Calculations on CdSiN₂ (I4̄2d) with BEEF-vdW yield a volume of 12.2 Å3/atom. Calculations on VNbF₆ (I4/mmm) (+1% [110] uniaxial strain) with CHGNet 0.3.0 (machine-learned potential) (remark: doubtful) yield a volume of 17.2 Å3/atom. With GFN1-xTB (tight binding), we obtain for ordered In₀.₈Al₀.₂P₀.₆As₀.₄ (R3m) a volume of 25.8 Å3/atom. With HSE06, we obtain for InHf₂N (P6₃/mmc) ((112̄0)-plane biaxial strain: +1%) a volume of 17.0 Å3/atom. Calculations on D022 tantalum trialuminide (I4/mmm) with EAM (force field) yield a volume of 16.8 Å3/atom. As measured, TaAl3 (I4/mmm) has a volume of 15.75 Å³/atom (293 K, diffraction). Calculations on LuHBr₂ (P6₃/mmc) with BEEF-vdW yield a volume of 22.9 Å3/atom. With LDA, we obtain for BiCaSe₃ (C2/m) a volume of 30.1 Å3/atom. With PBEsol, we obtain for SrLaSi2 (Pmc21) a volume of 25.5 Å3/atom. With rev-vdW-DF2, we obtain for CdI2-type silicon disulfide (P3̄m1) (+0.5% [112̄0] uniaxial strain) a volume of 18.2 Å3/atom. In the lab, unstrained SiS2 (I-42d) shows a volume of 21.34 Å³/atom (diffraction). With optB88-vdW, we obtain for sodium thioantimonate (Na₃SbS₄) (P4̄3m) a volume of 29.3 Å3/atom. When Na3SbS4 (P-421c) is measured, the volume is 23.39 Å³/atom (diffraction). Calculations on Hf3MoRu2 (P4/mmm) with r2SCAN yield a volume of 17.3 Å3/atom. Calculations on NaAlSe2 (C2/c) (+1.6% biaxial strain in the (001) plane) with HISS yield a volume of 25.8 Å3/atom. Calculations on Pt₃Au (Pmmm) with PBEsol yield a volume of 15.5 Å3/atom. Calculations on SnZrCa₂N₄ (P2/m) with HSE12s yield a volume of 13.0 Å3/atom. With HSE12s, we obtain for Ge₂Si (I4̄m2) a volume of 21.8 Å3/atom. With AM05, we obtain for barium peroxide (BaO₂) (C2/m) a volume of 16.5 Å3/atom. In experiments on BaO2 (I4/mmm), the volume is 16.52 Å³/atom (diffraction). Calculations on BiZnI (Cmcm) (+1.6% [001] uniaxial strain) with MACE-MPA-0+D3(BJ) (machine-learned potential) yield a volume of 34.4 Å3/atom. With HSE06, we obtain for h-MgO (P63/mmc) (+0.75% biaxial strain in the (11-20) plane) a volume of 11.1 Å3/atom. When unstrained MgO (Fm-3m) is measured, the volume is 9.35 Å³/atom (300 K, diffraction). With r2SCAN, we obtain for CdMg₂N₂ (I4/mmm) a volume of 12.9 Å3/atom. With TPSS, we obtain for hafnium indium carbide MAX phase (P = 12 GPa) a volume of 16.3 Å3/atom. With PET-OMat-S (machine-learned potential), we obtain for InCu₃Mg₂ (Cmmm) a volume of 15.9 Å3/atom. With r2SCAN, we obtain for Co₅NiTi (P4/mmm) (remark: doubtful) a volume of 12.3 Å3/atom. Calculations on Ba3PtAu2As3 (R32) with PET-MAD-S 1.6 (machine-learned potential) yield a volume of 27.1 Å3/atom. With r2SCAN+D3(BJ)-ATM, we obtain for Ac₂SrS₂H₄ (I4/mmm) a volume of 18.8 Å3/atom. Calculations on Ta₂P (P6̄2m) with revTPSS yield a volume of 15.3 Å3/atom. Calculations on tungsten thiotetrachloride (WSCl₄) (P1̄) (P = 2 GPa) with rVV10 yield a volume of 23.3 Å3/atom. In the lab, WSCl4 (P-1) at ambient pressure shows a volume of 26.27 Å³/atom (diffraction). With HSE06, we obtain for Pt₂RhSc (P4/mmm) (+2% [100] uniaxial strain) a volume of 15.4 Å3/atom. Calculations on ordered Si₀.₅Ge₀.₅O₂ (P1) with rigid-ion Morse (force field) (remark: doubtful) yield a volume of 13.4 Å3/atom. With rigid-ion Morse (force field), we obtain for Ca₂SrO₃ (P3̄m1) (P = 6 GPa) a volume of 13.9 Å3/atom. With HSE06, we obtain for IrV₃Zr₂ (R3̄m) a volume of 16.3 Å3/atom. Calculations on ordered In₀.₅Al₀.₅Se (C2/c) with PBEsol yield a volume of 25.2 Å3/atom. With PBEsol, we obtain for FrAu3S2 (P-3m1) a volume of 29.4 Å3/atom.